Q: What does BLYP give for TiNi5 (Cmmm) (-3% [001] uniaxial strain)?
A: The volume is 11.9 Å³ per atom.

Task: estimate the PET-OMat-S (machine-learned potential) result for BeCdZn2Te4 (P-4m2).
Answer: volume 29.3 Å³ per atom

Q: What does WC give for LaAgMgCd4 (P4/mmm)?
A: The volume is 24.3 Å³ per atom.

Q: What does TM give for L12 MnNi3 (Pm-3m) ((001) in-plane biaxial strain of +1.6%)?
A: The volume is 11.1 Å³ per atom.
Experimentally, unstrained MnNi3 (Pm-3m) has a volume of 11.60 Å³/atom (diffraction).

Task: estimate the HSE06 result for ordered Mg0.6Cd0.4Se (R-3m).
Answer: volume 21.5 Å³ per atom

Q: What does r2SCAN-L give for ZnYSn2 (P4/mmm)?
A: The volume is 23.3 Å³ per atom.

Q: What does PET-OMAD-S (machine-learned potential) give for Cu2O (Pn-3m)?
A: The volume is 12.6 Å³ per atom.
Experiment gives Cu2O (Pn-3m) a volume of 12.97 Å³/atom (diffraction).

Task: estimate the PBEsol result for ordered Hf1.5Zr0.5Si (Fmm2).
Answer: volume 18.3 Å³ per atom